Computed values

At the PET-OMat-S (machine-learned potential) level, Cd$_{3}$Be$_{2}$S$_{4}$Te (space group R3m) shows a C$_{44}$ of 19.50 GPa, a Poisson's ratio ν$_{H}$ in the Hill approximation of 0.346, a longitudinal acoustic velocity (polycrystalline average) of 4.317 km s⁻¹, a transverse elastic wave velocity in the polycrystal of 2.093 km s⁻¹ and a Debye characteristic temperature from elastic data of 246.0 K.
According to MACE-MPA-0 (machine-learned potential), TaNbO5 (space group Cm) has a cell volume per atom of 19 Å³/atom.
According to MS2, InCu$_{2}$AgAu$_{2}$ (space group P$\bar{6}$m2) has a D(E) averaged from about 0.2 eV below to about 0.2 eV above E$_{F}$ of 0.297 states/eV per atom.
At the TM level, PdS5 (space group C2/m) shows a cell volume per atom of 19 Å³/atom.
At the optPBE-vdW level, AgCa$_{2}$LiCl$_{6}$ (space group R3) (+2% biaxial strain in (0001), no Poisson relaxation) shows a calculated minimum direct energy gap of 3.704 eV.
According to PET-OMat-S (machine-learned potential), Hg$_{2}$TeS (space group P4/mmm) has a wavenumber of the lowest-lying optical phonon at the Brillouin zone centre (negative if imaginary) of -47.70 cm⁻¹.
According to HSE06, MgLa$_{2}$BaS$_{5}$ (space group I4/mcm) has a calculated VBM–CBM gap of 2.3 eV.
At the PBEsol level, AlGeTaO6 (space group P42nm, no. 102) (under uniaxial strain of +1% in the [001] direction) shows an electron band mass of 0.70 m_0.
According to BEEF-vdW, InRuTiSc (space group P4mm) has a cell volume per atom of 18 Å³/atom.
At the r²SCAN level, Cr$_{2}$Ti$_{2}$HfN$_{5}$ (space group R3m) (fixed HfTi$_{2}$Mo$_{2}$N$_{5}$ cell) (remark: doubtful) shows an average nearest-neighbour interatomic distance of 2.142 Å and an average nearest-neighbor distance at the 6-coordinate Cr site of 2.131 Å.
At the PBEsol level, TlOsCl$_{6}$ (space group R$\bar{3}$m) shows a cell volume per atom of 26 Å³/atom.
At the MS2 level, Ba$_{2}$SrTe$_{3}$ (space group P$\bar{3}$m1) (fixed SrPb$_{2}$Te$_{3}$ cell) shows a directionally averaged hole effective mass (harmonic mean) of 0.343 m_0.
At the LDA (VWN) level, fluorite NpO$_{2}$ (remark: doubtful) shows a calculated VBM–CBM gap of 0.0 eV. Experiment gives NpO2 (Fm-3m) a band gap of 2.85 eV (film, 295 K, optical absorption).
According to RS-DDH, β-Li3N (space group P63/mmc) (+3% shear strain between [11-20] and [1-100]) has a calculated VBM–CBM gap of 2.6 eV. Experiment gives unstrained Li3N (P6/mmm) a band gap of 2.2 eV (300 K).
According to optB88-vdW, Ge$_{3}$SSe$_{3}$Te$_{2}$ (space group P3m1) has a calculated VBM–CBM gap of 0.0 eV.
According to r²SCAN, Zr$_{4}$HfC$_{4}$N (space group I4/mmm) has a D(E) averaged from about 0.2 eV below to about 0.2 eV above E$_{F}$ of 0.145 states/eV per atom.
According to PBEsol, MgCaRb$_{2}$Sb$_{2}$ (space group I4mm) has an E − E(P$\bar{4}$m2 ordering) of 8.837 meV per atom.
At the PBEsol level, In5GaAlN7 (space group R3m) (-0.5% uniaxial strain along [0001]) shows an electron band mass of 0.11 m_0.
At the PET-OMat-S (machine-learned potential) level, NaBrI6 (space group R-3m) shows a cell volume per atom of 49 Å³/atom.
According to MACE-MPA-0 (machine-learned potential), HfMo2CrN4 (space group P3m1) (remark: without LO-TO splitting) has a top zone-centre optical mode of 549 cm⁻¹.
At the PBEsol level, 15R-SiC (+1.6% strain applied along the [1$\bar{1}$00] axis) shows an electron band mass of 0.34 m_0. In the lab, unstrained SiC (15R, R3m) shows an electron mass of 1 m_e.
At the HSE06 level, Ag2BrI (space group P4/mmm) (on the lattice of Na2BrI) shows a calculated minimum direct energy gap of 3.094 eV.
According to GFN1-xTB (tight binding), SnPb$_{3}$Se$_{3}$Te (space group Amm2) ((001) in-plane biaxial strain of -1%) has an E(ε) − E(0) of 2.990 meV per atom and a mean in-plane stress (negative in compression) of -1.880 GPa.
According to HSE06, Pt$_{9}$Zr$_{2}$Mg (space group P4/mmm) ((110) in-plane biaxial strain of +2%) has a D(E) averaged from about 0.4 eV below to about 0.4 eV above E$_{F}$ of 0.446 states/eV per atom, an E(ε) − E(0) of 15.67 meV per atom and a mean in-plane stress (negative in compression) of 7.682 GPa.